Computed values

crystal & space group & system & theory & remark & result & experimental value \\
\hline
PdSnS & P213 & (001) surface, 12.2 Å film & HSE06 & - & electron affinity 4.7 eV & - \\
Ga$_2$AlN$_2$P & P6$_3$mc, #186 & Hg$_{\mathrm{Ga}}$ defect (3-fold site), 6.25% Hg-doped & r²SCAN+SOC & - & density of states within about 0.4 eV of the Fermi level 0.053 states/eV per atom & - \\
rhombohedral CoAlF6 & R-3, rhombohedral & - & r²SCAN & - & volume 11 Å³ per atom & - \\
SrCd$_2$Ge$_2$ & I4/mmm, #139 & Sb$_{\mathrm{Ge}}$ defect, 1 out of 10 & r²SCAN+SOC & - & density of states within about 0.4 eV of the Fermi level 0.348 states/eV per atom & - \\
Hf$_5$AlPb$_2$ & I4/mcm, #140 & (101) surface, 12.3 Å thick film & optPBE-vdW & doubtful: it includes the strain energy of another functional's geometry & surface energy 1.6 J/m² & - \\
Hf$_3$Mo$_2$Pd & Cmmm, #65 & (010) surface, 20.6 Å thick film & TM & - & work function 4.5 eV & - \\
Cs$_3$InBr$_4$ & I4/mmm, #139 & - & HSE06 & - & density 3.709 g/cm³; mean distance to the nearest neighbour 3.498 Å; lattice constant a 7.210 Å; lattice constant c 14.35 Å; mean distance from Cs to its 6 nearest neighbours 3.630 Å & - \\
Cu$_3$Al & I4/mmm, #139 & Pd$_{\mathrm{Cu}}$ defect (site 2 of 2), 16.7% Pd-doped & GGA-PBEsol & - & density of states within about 0.4 eV of the Fermi level 0.319 states/eV per atom & - \\
tetragonal strontium titanate & - & Au$_{\mathrm{Ti}}$ defect, 1 out of 8 & r²SCAN+D3(BJ)-ATM & - & calculated widest gap near the Fermi level 0.864 eV; calculated gap between filled and empty levels 0.000 eV & undoped SrTiO3 (I4/mcm): band gap = 3.2 eV (single crystal, 4.2 K, spectroscopic ellipsometry) \\
BaPt$_4$In$_6$ & P$\bar{6}$m2, #187 & neutral Va$_{\mathrm{In}}$ defect (11-fold site), 33-site supercell, all Δμ = 0 relative to the elemental phases & r²SCAN & - & formation energy 1.8 eV & - \\
Zr2TiMnS6 & R3 & - & HSEsol & doubtful & largest spin moment on one atom 4.266 μB & - \\
TaWC$_2$ & P$\bar{6}$m2, #187 & (11$\bar{2}$0) surface, 7.4 Å thick film & SOGGA & - & calculated band gap 0.0 eV & - \\
Ni$_5$Al$_3$ & Pbam, #55 & (100) surface, 4.9 Å thick film & GGA-PBEsol & - & density of states within about 0.2 eV of the Fermi level 0.798 states/eV per atom & - \\
Hf$_2$FeIr & P4/mmm, #123 & - & r²SCAN & - & density of states within about 0.4 eV of the Fermi level 0.566 states/eV per atom; spin polarisation near the Fermi level 15.67 %; largest spin moment on one atom 1.642 μB & - \\
MgO (magnesium oxide) & Fm$\bar{3}$m, #225 & Ti$_{\mathrm{Mg}}$ defect, 1 out of 27 & BEEF-vdW & - & net spin moment of the cell 2.002 μB; largest spin moment on one atom 1.589 μB & - \\
V$_2$Te & P4/nmm, #129 & Br$_{\mathrm{Te}}$ defect, 1 out of 8 & LDA & - & density of states within about 0.4 eV of the Fermi level 0.861 states/eV per atom & - \\
CoPd$_4$Ni$_3$ & P3m1, #156 & (11$\bar{2}$0) surface, 3.9 Å thick film & r²SCAN & - & density of states within about 0.2 eV of the Fermi level 1.013 states/eV per atom; spin polarisation near the Fermi level -63.27 %; largest spin moment on one atom 2.232 μB & - \\
Hf$_2$NbWC$_3$ & P$\bar{1}$, #2 & - & GGA-PBEsol & - & formation energy -0.7 eV per atom & - \\
NaCN$_4$H$_3$O & Pmma, #51 & sheet, layer number N = 1 & MS1 & - & electron affinity 1.3 eV & - \\
TiNb$_2$Mo & Fm$\bar{3}$m, #225 & - & HISS & - & density of states within about 0.4 eV of the Fermi level 1.173 states/eV per atom & - \\
rhombohedral RbLi2BiCl6 & R-3, rhombohedral & - & HISS & - & mean electron effective mass 0.99 electron masses & - \\
MoPtPd & Imm2, #44 & (110) surface, 11.2 Å thick film & r²SCAN+SOC & - & work function 5.1 eV & - \\
Zr$_3$Pd$_2$In & P4/mmm, #123 & neutral Va$_{\mathrm{Pd}}$ defect, periodic cell with 24 atoms & AM05 & - & density of states within about 0.4 eV of the Fermi level 0.970 states/eV per atom & - \\
BaCo2F6 & P-31m & Fe substituting for Co, 1 in 6 & AM05 & - & net spin moment of the cell 19 μB; largest spin moment on one atom 3.846 μB & - \\
YbAl$_2$Ge$_2$ & P$\bar{3}$m1, #164 & neutral Al$_{\mathrm{i}}$ defect, 30-site supercell, all Δμ = 0 relative to the elemental phases & r²SCAN & - & formation energy 2.0 eV & - \\
PdCrO4 & I41md & (110) surface, 8.9 Å film & optB88-vdW & - & density of states within about 0.2 eV of the Fermi level 0.339 states/eV per atom; spin polarisation near the Fermi level 28.31 %; largest spin moment on one atom 1.720 μB & - \\
La$_2$PdNiSb$_2$ & P$\bar{6}$m2, #187 & (11$\bar{2}$0) surface, 4.5 Å thick film & HSE06 & - & calculated band gap 0.9 eV & - \\
KLiZnTe$_2$ & C2/m, #12 & - & LDA & doubtful: it includes the strain energy of another functional's geometry & formation energy -0.8 eV per atom & - \\
AlB2-type magnesium diboride & - & S$_{\mathrm{B}}$ defect, 1 out of 48 & r²SCAN+SOC & - & density of states within about 0.4 eV of the Fermi level 0.198 states/eV per atom & - \\
Sn$_2$PtSe$_6$ & C2/m, #12 & Cl$_{\mathrm{Se}}$ defect (next to 1 Pt and 2 Sn), 1 out of 18 & rVV10 & - & density of states within about 0.4 eV of the Fermi level 0.304 states/eV per atom & - \\
KMg4Bi3 & P4/mmm & neutral Bi vacancy (4-fold site), 32-atom cell & HSE06 & - & calculated widest gap near the Fermi level 0.474 eV; calculated gap between filled and empty levels 0.000 eV; net spin moment of the cell 1 μB; largest spin moment on one atom 0.079 μB & - \\
Ir$_3$PtGa$_4$ & P4/mmm, #123 & neutral Ga$_{\mathrm{Pt}}$ defect, periodic cell with 32 atoms & r²SCAN & - & density of states within about 0.4 eV of the Fermi level 0.305 states/eV per atom & - \\